HISS predicts that AgNb (P4/nmm) has a volume of 17.7 Å³ per atom. HLE17 gives PbZn4Se5 (Imm2) a calculated smallest direct gap of 2.335 eV. PET-OMat-S (machine-learned potential) predicts that chalcopyrite zinc germanium diarsenide (I-42d) (+2.4% biaxial strain in the (110) plane) has a volume of 24.4 Å³ per atom. Experimentally, unstrained ZnGeAs2 (I-42d) has a volume of 22.40 Å³/atom (diffraction). SOGGA11 predicts that NiSiP (F-43m) has a formation energy of -0.17 eV per atom. vdW-DF-C09 gives AgLaMg2 (F-43m) a density of states within about 0.2 eV of the Fermi level of 0.480 states/eV per atom and a mean Fermi velocity of 3.589 10⁵ m/s. BEEF-vdW gives ZnInTlSiTe4 (I222) (+1.5% uniaxial strain along [100]) an energy relative to the unstrained cell of 1.046 meV/atom and a uniaxial stress, positive in tension of 0.702 GPa. r2SCAN predicts that CaSrS2 (P4/mmm) (+3% biaxial strain in the (001) plane, other dimensions held) has an energy relative to the unstrained cell of 18.34 meV/atom and a mean in-plane stress, positive in tension of 3.648 GPa. MACE-MPA-0 (machine-learned potential) gives LiTa2 (P21/m) (on the lattice of Ta2Cu) (remark: without LO-TO splitting) a highest zone-center phonon frequency of 415 cm⁻¹.